DFT results

1. Rb₂AgVBr₆ (space group C2/m): r2SCAN+U+rVV10 net magnetic moment μ 0.00 μB/atom
2. Sr₃Ta₂MoO₉ (space group P3̄m1): r2SCAN+U net magnetic moment μ 0.13 μB/atom
3. Cs₂GaTiCl₆ (space group Immm): r2SCAN+U+rVV10 net magnetic moment μ 0.00 μB/atom
4. TlMn₂OsO₈ (space group Cmmm): r2SCAN+U net magnetic moment μ 0.00 μB/atom
5. Ti4MoIn3 (space group P4/mmm): r2SCAN meta-GGA net magnetic moment μ 0.00 μB/atom
6. Mg₃CrHf₂N₆ (space group C2/m): r2SCAN meta-GGA net magnetic moment μ 0.17 μB/atom
7. La₂Fe₂₅P₁₂ (space group Pbam): r2SCAN meta-GGA net magnetic moment μ 0.97 μB/atom
8. Cs₃Eu(AsO₄)₂ (space group P2₁/m): r2SCAN meta-GGA net magnetic moment μ 0.43 μB/atom
9. Li5Ni3Sn2O10 (space group P-1): r2SCAN+U net magnetic moment μ 0.25 μB/atom
10. MnCoGe (space group P3m1): r2SCAN meta-GGA net magnetic moment μ 0.00 μB/atom; vs measured: MnCoGe (Pnma): saturation moment per atom = 1.387 μB (polycrystal, 5 K, SQUID magnetometry)
11. BaW(PO₄)₂ (space group C2/m): r2SCAN+U net magnetic moment μ 0.00 μB/atom
12. V₆CrFe₅ (space group Immm): r2SCAN meta-GGA net magnetic moment μ 0.29 μB/atom
13. Fe₃Rh₃Pd₂ (space group Immm): r2SCAN meta-GGA net magnetic moment μ 1.76 μB/atom
14. HfMnCo₂ (space group P4/mmm): r2SCAN meta-GGA net magnetic moment μ 1.27 μB/atom
15. Cs₂NiVSe₄ (space group C2/c): r2SCAN+rVV10 net magnetic moment μ 0.00 μB/atom
16. VNi₆Rh (space group Amm2): r2SCAN meta-GGA net magnetic moment μ 0.29 μB/atom
17. Ca₂UMoO₆ (space group R3): r2SCAN+U net magnetic moment μ 0.40 μB/atom
18. Hf₃RuPd₂ (space group P4/mmm): r2SCAN meta-GGA net magnetic moment μ 0.00 μB/atom
19. VAl (space group Cmmm): r2SCAN meta-GGA net magnetic moment μ 0.00 μB/atom
20. Fe₂RhO (space group P3m1): r2SCAN meta-GGA net magnetic moment μ 0.00 μB/atom
21. Rh₂FeAl (space group Fm3̄m): r2SCAN meta-GGA net magnetic moment μ 1.13 μB/atom
22. TaMnRh₆ (space group P4/mmm): r2SCAN meta-GGA net magnetic moment μ 0.00 μB/atom
23. Rb₂PaU₂Se₆ (space group C2/m): r2SCAN+rVV10 net magnetic moment μ 0.64 μB/atom
24. Tl₂CoCr₂Se₆ (space group C2/m): r2SCAN meta-GGA net magnetic moment μ 0.48 μB/atom
25. RhV2Se4 (space group C2/m): r2SCAN meta-GGA net magnetic moment μ 0.00 μB/atom
26. Ag3ZrF8 (space group Pm-3m): r2SCAN meta-GGA net magnetic moment μ 0.08 μB/atom
27. Ti₂FePd₉ (space group P4/mmm): r2SCAN meta-GGA net magnetic moment μ 0.00 μB/atom
28. MnNi₆Zn₃ (space group P2₁/m): r2SCAN meta-GGA net magnetic moment μ 0.57 μB/atom
29. HfNi₁₂Ga₃ (space group P4/mmm): r2SCAN meta-GGA net magnetic moment μ 0.16 μB/atom
30. V₆AlP (space group Pm3̄): r2SCAN meta-GGA net magnetic moment μ 0.16 μB/atom
31. MgCdMnTe₃ (space group P3m1): r2SCAN+rVV10 net magnetic moment μ 0.00 μB/atom
32. ZnMnCr4S8 (space group F-43m): r2SCAN meta-GGA net magnetic moment μ 0.50 μB/atom